PBEsol predicts that Cs₂CoSeSF [Cm] (remark: doubtful: it relaxed to a cell whose proportions differ from the given one's by over 8%) has a bulk modulus B_0 of 52 GPa.
GAM gives InGaZnO4 [R3m] (-3% biaxial strain in the (11-20) plane) an energy relative to the unstrained structure of 15.99 meV/atom and a mean in-plane stress σ_∥ (positive = tensile) of -6.684 GPa.
HSE06 predicts that Nb2C [P-3m1] has a V/N of 13.9 Å3/atom.
MACE-MPA-0 (machine-learned potential) predicts that Rb₅AgO₂Te [P4/mmm] has a lowest optical-branch frequency at the BZ center (negative for an imaginary mode) of 40.78 1/cm.
PBEsol gives CaCu₂Al [R3̄m] a ΔH_f of -0.24 eV atom⁻¹.
PBEsol predicts that Mg2ZrAg [I4/mmm] has a V/N of 19.9 Å3/atom.
PET-MAD-S 1.6 (machine-learned potential) gives Pb₃SSe₂ [P3̄m1] (biaxially strained by -0.75% in the (0001) plane) a lowest optical-branch frequency at the BZ center (negative for an imaginary mode) of 40.45 1/cm.
HISS gives ScBi3Al2O9 [C2/m] a calculated VBM–CBM gap of 3.21 eV.
HSE06 gives LiLaPt2Al2 [P-3m1] a lowest optical-branch frequency at the BZ center (negative for an imaginary mode) of 62.00 1/cm.
HSE06 gives ZrSn₃S₇Te [P3m1] (under uniaxial strain of -1.6% in the [11̄00] direction) a calculated VBM–CBM gap of 0.00 eV.
HSE06+D3(BJ) gives C₆H₈Al₂O₄ [P1̄] (uniaxial [001] strain of +2%, laterally clamped) an effective mass of electrons of 0.79 m0.
PBEsol predicts that MoNi₅ [P6̄2m] (pressure: 15 GPa) has a density of states within about 0.2 eV of the Fermi energy of 1.072 states/eV per atom.
vdW-DF3-opt1 predicts that Co₅RuAl₆ [Cmmm] has a V/N of 11.6 Å3/atom.
r²SCAN gives InAlO₃ [R3c] a V/N of 10.2 Å3/atom.
PBEsol predicts that CuFeS₂ [I4̄] (uniaxial [001] strain of +4.5%, laterally clamped) (remark: doubtful) has an energy relative to the unstrained structure of 10.17 meV/atom.
HSE06 predicts that SrCaCu₄O₄ [I4̄m2] (shear strain of +2.25% between the [100] and [001] directions) has a nearest-neighbor distance averaged over all atoms of 1.949 angstrom.
SevenNet-0 (machine-learned potential) predicts that Al₂PSb [P1] has an E − E(I4̄2d ordering) of 15.47 meV/atom.
PBEsol+SOC gives YAuAg [I4mm] a density of states within about 0.2 eV of the Fermi energy of 0.375 states/eV per atom.
HSE06 gives KNp₂Se₆ [Immm] a calculated VBM–CBM gap of 0.00 eV.
PBEsol+U gives UPSe [P4/nmm] a density of states within about 0.2 eV of the Fermi energy of 0.366 states/eV per atom, a spin polarisation in the vicinity of the Fermi level of 36.33 % and a largest on-site spin moment of 2.124 Bohr magnetons. In the lab, it shows an ordered moment of 1.4 μB (ZrSiS type, for U).
PET-OMat-S (machine-learned potential) gives RhCu₄Ag₄ [I4/mmm] a V/N of 14.8 Å3/atom.
HSE06 predicts that FeRuZn₆ [Cmcm] (shear strain of +2.25% between the [010] and [001] directions) has a calculated VBM–CBM gap of 0.00 eV.
HLE17 gives FeCoAl₄O₈ [F4̄3m] (cell parameters taken from CdCoAl₄O₈) a magnetic moment of 0.50 μ_B/atom.
HSE06 predicts that MoP2 [P6/mmm] (remark: doubtful) has a ⟨v_F⟩ of 7.351 10⁵ m/s.
PBEsol gives TaRu3 [Pm-3m] a density of states within about 0.2 eV of the Fermi energy of 1.099 states/eV per atom, a ⟨v_F⟩ of 4.889 10⁵ m/s, a shear modulus (VRH average) of 143.1 GPa, a Hill-averaged Young's modulus of 370.9 GPa, an elastic stiffness coefficient c11 of 429.1 GPa and an elastic stiffness coefficient c12 of 240.5 GPa.
PBEsol predicts that Li₄MnTe₄ [I4̄2m] has a ΔH_f of -0.55 eV atom⁻¹.
MS-PBEl predicts that TiSnNbS₆ [P3̄1c] (remark: doubtful: it includes the strain energy of another functional's geometry) has a ΔH_f of -0.79 eV atom⁻¹.
HSE06 gives SrNi2Ge2 [I4/mmm] a calculated VBM–CBM gap of 0.00 eV. Experimentally, SrNi2Ge2 (I4/mmm) has a band gap of 0 eV (ThCr2Si2 type, a metal, no gap).
WC predicts that fct FePt (pressure: 4 GPa) has a V/N of 13.3 Å3/atom. In the lab, FePt (P4/mmm) at ambient pressure shows a volume of 13.70 Å³/atom (diffraction).
PBEsol gives Na2HgF6 [Fm-3m] a V/N of 14.3 Å3/atom.
r²SCAN predicts that TaRh₃Co₃Al [Amm2] has a ΔH_f of -0.22 eV atom⁻¹.
optPBE-vdW predicts that Mn2As2O7 [C2/m] (spins ferromagnetic) has a magnetic moment of 0.91 μ_B/atom.